P replacing S (PS) (site 2 of 4) in ordered W₀.₇₅Mo₀.₂₅S₂ (Pmm2) (6.25% P doping) was studied in rev-vdW-DF2, where its calculated widest gap near the Fermi level equals 0.646 eV and its calculated gap between filled and empty levels equals 0.000 eV. As measured, W0.75Mo0.25S2 (alloy, P63/mmc) has a band gap of 2.27 eV (1 layer, 300 K, scanning tunnelling spectroscopy).

Within r²SCAN, O substituting for N in zinc-blende GaN (F-43m) (1 in 16) is found to have a calculated widest gap near the Fermi level of 1.901 eV and a calculated gap between filled and empty levels of 0.000 eV. Experiment gives undoped GaN (zincblende, F-43m) a band gap of 3.23 eV (298 K).

A neutral N interstitial (Nᵢ) in ordered Ge₁.₅Si₁.₅N₄ (R3) (periodic cell with 28 atoms) was studied in PBE+D3, where its calculated widest gap near the Fermi level equals 1.064 eV and its calculated gap between filled and empty levels equals 0.546 eV.

cristobalite-type BPO₄ was studied in mBJ, where its calculated widest gap near the Fermi level equals 10.41 eV and its calculated gap between filled and empty levels equals 10.41 eV.

Within HSE06@PBE, a neutral O vacancy (site 3 of 3) in θ-Al2O3 (C2/m) (30-atom cell) is found to have a calculated widest gap near the Fermi level of 4.413 eV and a calculated gap between filled and empty levels of 4.413 eV. In the lab, undoped Al2O3 (θ, C2/m) shows a band gap of 7.4 eV.

A neutral P-on-As antisite (site 3 of 5) in Ga7PAs5Sb (Cm) (42-atom cell) was studied in HSE, where its calculated widest gap near the Fermi level equals 0.526 eV and its calculated gap between filled and empty levels equals 0.526 eV.

brucite H₂MgO₂ was studied in rVV10, where its calculated widest gap near the Fermi level equals 4.174 eV and its calculated gap between filled and empty levels equals 4.174 eV.

Within GGA-PBE, Se replacing P (SeP) in B₆P (R-3m) (substitution level 1/4) is found to have a calculated widest gap near the Fermi level of 1.673 eV and a calculated gap between filled and empty levels of 0.000 eV. When undoped B6P (boron carbide type, R-3m) is measured, the band gap is 3.3 eV (300 K, indirect, E perpendicular to c, optical absorption).

Ti₃Sr₂BaO₉ (P4/mmm) was studied in r²SCAN+rVV10, where its calculated widest gap near the Fermi level equals 2.248 eV and its calculated gap between filled and empty levels equals 2.248 eV.

BiKS₂ (R-3m) was studied in r²SCAN, where its calculated widest gap near the Fermi level equals 1.778 eV and its calculated gap between filled and empty levels equals 1.778 eV. In experiments on it, the optical gap is 1.55 eV (at room temperature, by diffuse reflectance, on a powder).

bixbyite In₂O₃ (Ia-3) was studied in HSE06@PBE, where its calculated widest gap near the Fermi level equals 2.279 eV and its calculated gap between filled and empty levels equals 2.279 eV. In the lab, it shows a band gap of 2.8 eV (indirect).

A neutral Ga-on-Al antisite defect (GaAl) (site 2 of 6) in Al₆GaAs₇ (Cm) (periodic cell with 42 atoms) was studied in HSE06@PBE (remark: doubtful), where its calculated widest gap near the Fermi level equals 1.899 eV.